compound; symmetry; system; functional; mean atomic volume [Å³ per atom]; experimental value
chalcopyrite AgGaS2; I-42d; +0.8% biaxial strain in the (100) plane; DFT (PBEsol); 21.0; unstrained AgGaS2 (I-42d): volume 21.30 Å³/atom (diffraction)
Na2FeC5N6H4O3; Pnnm; -2% biaxial strain in the (001) plane; MS1; 13.4; unstrained Na2FeC5N6H4O3 (Pnnm): volume 13.72 Å³/atom (293 K, diffraction)
SnCa2O4; #55; -1.5% biaxial strain in the (001) plane; HSE06 hybrid DFT; 12.8; unstrained SnCa2O4 (Pbam): volume 13.02 Å³/atom (diffraction)
B2 FeCo; -; +1.6% uniaxial strain along [001]; r2SCAN meta-GGA; 11.5; unstrained FeCo (Pm-3m): volume 11.66 Å³/atom (diffraction)